Task: estimate the PET-MAD-S 1.6 (machine-learned potential) result for FrAg$_3$S$_2$ (space group P$\bar{3}$m1, No. 164) (remark: doubtful: it relaxed to a cell whose proportions differ from the given one's by over 8%; without LO-TO splitting).
Answer: top optical phonon 332 cm⁻¹

Task: estimate the vdW-DF2 result for HfS2 (space group R-3m) (at 1.5 GPa).
Answer: lowest optical phonon at the zone centre (negative if imaginary) 125.1 cm⁻¹

Q: What does rVV10 give for InSc$_2$Hf (space group P4/mmm, No. 123)?
A: The density of states within about 0.2 eV of the Fermi level is 0.993 states/eV per atom and the mean Fermi velocity is 3.085 10⁵ m/s.

Task: estimate the PBEsol result for NbSi$_2$ (space group Cmcm, No. 63).
Answer: volume 14.8 Å³ per atom
Measurements on NbSi2 (P6222) find a volume of 14.60 Å³/atom (diffraction).

Q: What does PBEsol give for Sr$_2$CaAu (space group P4mm, No. 99)?
A: The resistivity times mean free path, ρλ (in the basal plane) is 21.52 10⁻¹⁶ Ω m², the resistivity times mean free path, ρλ (along c) is 18.43 10⁻¹⁶ Ω m², the Poisson's ratio (Hill average) is 0.264, the longitudinal speed of sound in a polycrystal is 2.946 km/s, the transverse speed of sound in a polycrystal is 1.670 km/s and the elastic Debye temperature is 168.2 K.

Q: What does r2SCAN give for La$_3$AuCu$_2$ (space group P4/mmm, No. 123)?
A: The density is 8.141 g/cm³, the mean distance to the nearest neighbour is 3.184 Å, the lattice constant a is 3.693 Å, the lattice constant c is 11.08 Å and the mean distance from the Cu site to its 14 nearest neighbours is 3.392 Å.

Q: What does r2SCAN give for Mg$_2$Rh$_3$In (space group Cmmm, No. 65) (-2.25% strain applied along the [100] axis) (remark: without LO-TO splitting)?
A: The top optical phonon is 320 cm⁻¹.

Task: estimate the DD-PBE0 result for famatinite InGa$_3$As$_4$ (at a pressure of 6 GPa).
Answer: theoretical smallest direct gap 1.128 eV
As measured, In0.25Ga0.75As (alloy, F-43m) has a band gap of 1.18 eV (film, strained on GaAs, optical measurement).